First-principles data

## Cr₂W₃O₁₂ (R3̄)
r2SCAN+U shifted to the HSE06 gap results
static refractive index n(0): 1.84
high-frequency dielectric constant: 3.40
index of refraction at 589 nm: 1.88
static electronic birefringence: 0.016
Δn(589 nm): 0.017
νd: 30

## Y₃NiAl₃ (C2/m)
r²SCAN results
N_4d(EF) of Y in states/(eV·Y atom): 0.92
N_3d(EF) of Ni in states/(eV·Ni atom): 0.48
N_3p(EF) of Al in states/(eV·Al atom): 0.40

## Ba₂Ga₃Al₄Sn (P4̄m2)
r²SCAN results
real part of the dielectric function at 633 nm: 2.9
dielectric loss factor ε″ at 633 nm wavelength: 30

## Fe₂Mo₃O₈ (Cmc2₁)
HSE results
theoretical direct band gap: 1.98 eV
lab value: Fe2Mo3O8 (polar hexagonal A2Mo3O8 (kamiokite type), P63mc): band gap 1.0 eV (single crystal, optical transmittance)

## LuRh₄B₄ (I4₁/acd)
r²SCAN results
average interband dielectric loss factor ε″ over the 800–2500 nm band: 37

## BaIr2Cu (R3m)
r²SCAN results
net magnetic moment μ: 0.25 μ_B/atom

## LiBaRh₂As₂ (P3̄m1)
r²SCAN results
average Bader volume per Li atom: 3.1 Å^3
average Bader volume per Ba atom: 27.2 Å^3
average Bader volume per Rh atom: 20.9 Å^3
average Bader volume per As atom: 22.5 Å^3

## CsAuAl2Br8 (R-3)
HSE results
theoretical direct band gap: 3.46 eV
bandgap calculated with spin–orbit coupling (SOC): 3.17 eV
theoretical SOC-corrected minimum direct gap: 3.30 eV

## YNb2Ga2 (I4/mmm)
r²SCAN results
number of 4p electrons per gallium atom in filled states: 2.3
occupied Ga 4p band center relative to the Fermi level: -2.06 eV

## Y2IrSe (R-3m)
r²SCAN results
volume-normalized absorption cross section of a small nanosphere in water (400–700 nm): 15 μm²/μm³
volume-normalized absorption cross section of a small nanosphere in water (700–1350 nm): 8.3 μm²/μm³

## La₄ScPd₁₅ (P4/mmm)
r²SCAN results
atomic volume: 18.0 Å3/atom

## hexagonal cerium orthophosphate
r2SCAN+U results
μ_0M_s: 0.041 T

## C₁₂H₈AgN₃O₃S (P1̄)
r2SCAN+rVV10 results
rigidity modulus: 4.6 GPa
Young's modulus E: 12.6 GPa
Poisson's ratio: 0.38
volumetric mass density: 2.19 g/cm³
K: 15.6 GPa
elastic anisotropy (universal index): 8.2

## Tl₄AgNp₃O₁₂ (Im3̄m)
r2SCAN+U results
formation energy per atom: -2.05 eV per atom

## Mg2Zn (P6222)
r²SCAN results
formation energy per atom: -0.07 eV per atom

## Y2VO4(PO4) (I-4m2)
r²SCAN results
K0: 142 GPa